DFT results

DFT-PBEsol gives Ag1 Cl6 Cs2 Y1 [Fm-3m, No. 225] a cell volume per atom of 30 Å3/atom.

MACE-MPA-0 (machine-learned potential) predicts that wurtzite magnesium monoxide [P6<sub>3</sub>mc, No. 186] has a cell volume per atom of 12 Å3/atom. Measurements on MgO (Fm-3m) find a volume of 9.34 Å³/atom (diffraction).

PBE+D3(BJ) predicts that cubic CsHgCl<sub>3</sub> (+1.5% uniaxial strain along [110]) has a cell volume per atom of 30 Å3/atom. Measurements on unstrained CsHgCl3 (Pm-3m) find a volume of 32.20 Å³/atom (diffraction).

DFT-r2SCAN gives C1 N1 Nb2 [Pmm2, No. 25] a cell volume per atom of 11 Å3/atom.

PET-MAD-S 1.6+D3(BJ) (machine-learned potential) predicts that ordered Mo<sub>0.5</sub>W<sub>0.5</sub>S<sub>2</sub> [P-6m2, No. 187] has a cell volume per atom of 18 Å3/atom.

vdW-DF-C09 predicts that simple cubic germanium has a cell volume per atom of 20 Å3/atom. Experimentally, Ge (Fd-3m) has a volume of 22.63 Å³/atom (diffraction).

DFT-PBEsol predicts that Li1 Nb1 Se3 [C2/m, No. 12] has a cell volume per atom of 21 Å3/atom.

PET-OMAD-S (machine-learned potential) predicts that VWSi4 [Cmmm] (+1% uniaxial strain along [100]) has a cell volume per atom of 13 Å3/atom.